formula, space group, system, method, remark, result, measured
Pb4HgTe5, "I4/mmm, No. 139", "biaxial ε∥ = -2%, (001) plane", PET-MAD-S 1.6 (machine-learned potential), -, atomic volume 33 Å³/atom, -
Ca2AlTaO6, "Fm-3m, No. 225", -, HLE17, doubtful, directionally averaged hole effective mass (harmonic mean) 1.341 mₑ, -
Rh5Al3, Cmmm, -, DFT-LDA, -, "near-Fermi-level density of states (DOS, window half-width ≈ 0.2 eV) 0.657 states/eV per atom", -
Hf2VS2Se4, "P3m1, No. 156", in the unit cell of Hf2TaS2Se4, rev-vdW-DF2, -, nearest-neighbor distance averaged over all atoms 2.564 Å; ⟨d⟩ from the V site to its 6 NNs 2.496 Å, -
V4Pd, Fmmm, at 12 GPa, GGA-PBEsol, -, atomic volume 13 Å³/atom, -
YSc2As3, I4/mmm, on the lattice of YSc2Sb3, HSE, -, calculated electronic band gap 0.0 eV, -
Pd2AuTe6, P-31m, +2.4% biaxial strain in the (0001) plane, PET-OMAD-S (machine-learned potential), -, elastic strain energy 8.286 meV atom⁻¹; mean in-plane stress (negative in compression) 2.251 GPa, -
NbS2 (niobium disulphide), "Pa-3, No. 205", -, r²SCAN, doubtful: it includes the strain energy of another functional's geometry, energy relative to the P63/mmc phase 395.6 meV atom⁻¹, -
LiGaSe2, Pccm, Pccm order with 50% unlike pairs, r2SCAN+D3(BJ), -, E_form -0.9 eV atom⁻¹, -
Hf3GeO, Cmcm, -1.2% uniaxial strain along [100], r²SCAN, -, a 3.425 Å; unit cell dimension b 11.04 Å; lattice parameter c 8.432 Å; density ρ 13.01 g/cm^3; nearest-neighbor distance averaged over all atoms 2.354 Å; shortest Ge–neighbor distance in the first coordination shell 2.687 Å, -
TiHfZrTaSe8, "Cm, No. 8", external pressure of 4 GPa, BEEF-vdW, -, "near-Fermi-level density of states (DOS, window half-width ≈ 0.4 eV) 0.360 states/eV per atom", -
SnSiS2Se2, -, atomically thin sheet, HSEsol, -, calculated electronic band gap 1.2 eV, -
CsRbLi2Cd2Te4, C222, -, MN12-SX, -, average electron effective mass 0.20 mₑ, -
Ge4SiC5, "Cm, No. 8", +1% [010] uniaxial strain, r²SCAN, doubtful, "near-Fermi-level density of states (DOS, window half-width ≈ 0.2 eV) 0.084 states/eV per atom", -
CuW8, I4/mmm, -, MACE-MPA-0 (machine-learned potential), -, VRH shear modulus G 90.53 GPa; Hill-averaged Young's modulus 245.6 GPa; elastic stiffness coefficient c11 352.9 GPa; elastic stiffness coefficient c12 250.7 GPa; elastic stiffness coefficient c13 231.7 GPa; elastic stiffness coefficient c33 446.4 GPa, -
Hg5ZnS4TeSe, "Pm, No. 6", external pressure of 1 GPa, GAM, -, atomic volume 29 Å³/atom, -
Sr2Pd4As3Pb, "P-4m2, No. 115", "biaxial ε∥ = -2.25%, (110) plane", rVV10, doubtful, elastic strain energy 5.921 meV atom⁻¹, -
LiNbO3-type zinc tin trioxide, -, -, GGA-PBEsol, -, average electron effective mass 0.19 mₑ, -
GeBiSbTe4, -, atomically thin sheet, HSE, -, calculated electronic band gap 0.6 eV, -
C3H3BrO2, "Cmc2_1, No. 36", -, r2SCAN+D3(BJ), -, atomic volume 12 Å³/atom, "volume 12.60 Å³/atom (291 K, diffraction)"
MnPt2Sb, Fm-3m, -, GGA-PBEsol, -, E_form -0.2 eV atom⁻¹, -
Mg2Y3Al, "P-3m1, No. 164", -, SevenNet-l3i5 (machine-learned potential), -, VRH shear modulus G 15.42 GPa; Hill-averaged Young's modulus 41.85 GPa; elastic stiffness coefficient c11 79.46 GPa; elastic stiffness coefficient c12 38.38 GPa; elastic stiffness coefficient c13 28.58 GPa; elastic stiffness coefficient c33 88.72 GPa, -
Co4Rh, I4/m, at 16 GPa, GGA-PBEsol, -, ΔV/V -6.260 %, -
SrScAgTe3, "Cmcm, No. 63", -, r²SCAN, -, bulk elastic modulus 41 GPa, -
TaTi3C2Ge2, "Pmm2, No. 25", -, GGA-PBEsol, -, "near-Fermi-level density of states (DOS, window half-width ≈ 0.2 eV) 0.560 states/eV per atom", -
C6H9NO4S, "P2_1/c, No. 14", -, HSEsol, -, calculated electronic band gap 4.8 eV, -
Sc2CuC2, "C2/m, No. 12", -, WC, -, "near-Fermi-level density of states (DOS, window half-width ≈ 0.2 eV) 0.459 states/eV per atom", -
CaInVF6, "P312, No. 149", -, optPBE-vdW, -, maximum site-projected spin moment 1.855 Bohr magnetons, -
CSe2 (carbon diselenide), "Pa-3, No. 205", -, DFT-LDA, -, calculated electronic band gap 2.0 eV, -
Pb4CdS3Se2, R3m, +1.5% biaxial strain in the (11-20) plane, HSE, -, calculated direct band gap 1.182 eV; elastic strain energy 1.644 meV atom⁻¹; mean in-plane stress (negative in compression) 0.459 GPa, -
KYHfTiO6, "F-43m, No. 216", -, vdW-DF, -, average electron effective mass 0.52 mₑ, -
ScAl6BAs8, P3m1, -, SevenNet-l3i5 (machine-learned potential), -, elastic stiffness coefficient c44 18.44 GPa; isotropic Poisson ratio (VRH) 0.344; longitudinal wave velocity of the polycrystalline aggregate 5.136 km s⁻¹; aggregate shear-wave velocity VS 2.502 km s⁻¹; θD from the mean sound velocity 294.4 K, -